First-principles data

Calculations on orthorhombic copper (#63) with r2SCAN yield a density of states within about 0.2 eV of the Fermi level of 0.278 states/eV per atom and a mean Fermi velocity of 10.87 10⁵ m/s. With PBEsol, we obtain for monoclinic titanium molybdenum silicide TiMoSi2 (#11) a density of states within about 0.2 eV of the Fermi level of 0.550 states/eV per atom. Calculations on an isolated sheet of tungsten tin sulfide WSnS4 with PBE yield a density of states within about 0.2 eV of the Fermi level of 0.327 states/eV per atom. With LDA, we obtain for Cd3PAs (Cmme) a density of states within about 0.2 eV of the Fermi level of 0.251 states/eV per atom. Calculations on monoclinic lithium nickel dioxide (#12) (ε_biax = +1.5% in the (100) plane) with PBEsol (remark: doubtful) yield a density of states within about 0.2 eV of the Fermi level of 0.327 states/eV per atom and a mean in-plane stress, positive in tension of 3.729 GPa. With PBE, we obtain for tetragonal GeBiGaTe4 (#119) (remark: doubtful) a density of states within about 0.2 eV of the Fermi level of 0.357 states/eV per atom. Calculations on B2NAs (P3m1) with r2SCAN yield a density of states within about 0.2 eV of the Fermi level of 0.158 states/eV per atom. With LDA, we obtain for orthorhombic intermetallic CuSn4 (#68) (ε_biax = -2% in the (001) plane) (remark: doubtful) a density of states within about 0.2 eV of the Fermi level of 0.408 states/eV per atom. Calculations on cubic tungsten monocarbide ((110) biaxial strain, ε_∥ = -1.5%, ε_⊥ = 0) with PBE yield a density of states within about 0.2 eV of the Fermi level of 0.505 states/eV per atom, an energy relative to the unstrained cell of 12.72 meV/atom and a mean in-plane stress, positive in tension of -13.82 GPa. With LDA, we obtain for SrNiSnH (P4/nmm) (-1.2% biaxial strain in the (100) plane) a density of states within about 0.2 eV of the Fermi level of 0.352 states/eV per atom, an energy relative to the unstrained cell of 1.874 meV/atom and a mean in-plane stress, positive in tension of -1.295 GPa. Calculations on tetragonal copper thallium selenide Cu2TlSe2 (#139) ((100) biaxial strain, ε_∥ = +2.4%, ε_⊥ = 0) with LDA (VWN) yield a density of states within about 0.2 eV of the Fermi level of 0.448 states/eV per atom. With PBEsol, we obtain for rhombohedral ordered Sn0.3Ge0.7 (#160) a density of states within about 0.2 eV of the Fermi level of 0.104 states/eV per atom. Calculations on WN (I4/mmm) with rev-vdW-DF2 yield a density of states within about 0.2 eV of the Fermi level of 0.398 states/eV per atom and a mean Fermi velocity of 3.834 10⁵ m/s. Calculations on tetragonal ordered Sn0.5Ge1.5Pb (#119) (ε_biax = -0.75% in the (001) plane) with r2SCAN+D3(BJ) yield a density of states within about 0.2 eV of the Fermi level of 0.122 states/eV per atom. With LDA, we obtain for PdNi3Si4 (Pm) a density of states within about 0.2 eV of the Fermi level of 0.260 states/eV per atom. Calculations on CoPtMnNi (P4mm) with SCAN yield a density of states within about 0.2 eV of the Fermi level of 0.640 states/eV per atom, a mean Fermi velocity of 3.762 10⁵ m/s, a spin polarisation near the Fermi level of -59.49 % and a largest spin moment on one atom of 3.511 μB. With r2SCAN, we obtain for WC-type molybdenum monophosphide a density of states within about 0.2 eV of the Fermi level of 0.380 states/eV per atom and a mean Fermi velocity of 6.285 10⁵ m/s. With PBE, we obtain for HfNiGe (P4/nmm) a density of states within about 0.2 eV of the Fermi level of 0.449 states/eV per atom. Calculations on orthorhombic tungsten vanadium carbide WVC2 (#25) ((001) biaxial strain, ε_∥ = +3%, ε_⊥ = 0) with PBE yield a density of states within about 0.2 eV of the Fermi level of 0.774 states/eV per atom and a mean Fermi velocity of 2.903 10⁵ m/s. With PBE, we obtain for trigonal ordered Hf0.5Ti1.5AlC (#156) a density of states within about 0.2 eV of the Fermi level of 0.349 states/eV per atom. With LDA, we obtain for orthorhombic tantalum niobium phosphide TaNb2P3 (#71) a density of states within about 0.2 eV of the Fermi level of 0.676 states/eV per atom. With PBEsol, we obtain for tetragonal PdNiGeSi (#99) (ε_biax = +1.6% in the (100) plane) a density of states within about 0.2 eV of the Fermi level of 0.303 states/eV per atom, an energy relative to the unstrained cell of 1.832 meV/atom and a mean in-plane stress, positive in tension of 1.295 GPa. With r2SCAN, we obtain for orthorhombic LiInOTe (#25) (ε_biax = +1.6% in the (001) plane) a density of states within about 0.2 eV of the Fermi level of 0.180 states/eV per atom and a mean Fermi velocity of 4.132 10⁵ m/s. With AM05, we obtain for trigonal titanium disulphide (#164) (uniaxial strain ∥ [1-100]: +2.4%) (remark: doubtful) a density of states within about 0.2 eV of the Fermi level of 0.179 states/eV per atom. Calculations on ScP2S4Br (P4/mmm) with PBEsol yield a density of states within about 0.2 eV of the Fermi level of 0.276 states/eV per atom. With PBE+D3, we obtain for monoclinic intermetallic Ag2Cu3InSn2 (#6) (pressure: 3 GPa) a density of states within about 0.2 eV of the Fermi level of 0.330 states/eV per atom. With PBEsol, we obtain for cubic strontium iron copper oxide Sr2FeCuO6 (#225) (uniaxially strained by +2.4% along [111], zero transverse strain) a density of states within about 0.2 eV of the Fermi level of 0.460 states/eV per atom, a spin polarisation near the Fermi level of -38.86 %, a largest spin moment on one atom of 2.327 μB and an energy relative to the unstrained cell of 4.649 meV/atom. Calculations on D019 Fe3Sn (#194) (nonmagnetic calculation) with revPBE yield a density of states within about 0.2 eV of the Fermi level of 3.096 states/eV per atom. Calculations on rock-salt zirconium(II) oxide (#225) with MS2 yield a density of states within about 0.2 eV of the Fermi level of 0.486 states/eV per atom. In experiments on FePd (P4/mmm), the ordered moment is 3.01 μB (for Fe, extrapolated from room temperature to 0 K, by neutron diffraction). Calculations on L10 iron palladium with r2SCAN yield a density of states within about 0.2 eV of the Fermi level of 0.619 states/eV per atom, a mean Fermi velocity of 5.256 10⁵ m/s, a spin polarisation near the Fermi level of -59.73 % and a largest spin moment on one atom of 3.225 μB. Calculations on rhombohedral intermetallic AlCu (#166) (ε_biax = -2% in the (0001) plane) with PBE yield a density of states within about 0.2 eV of the Fermi level of 0.321 states/eV per atom and a mean Fermi velocity of 8.735 10⁵ m/s. Calculations on Ag6CS (P-6m2) (on the lattice of Ag6CSe) with PBEsol yield a density of states within about 0.2 eV of the Fermi level of 0.300 states/eV per atom.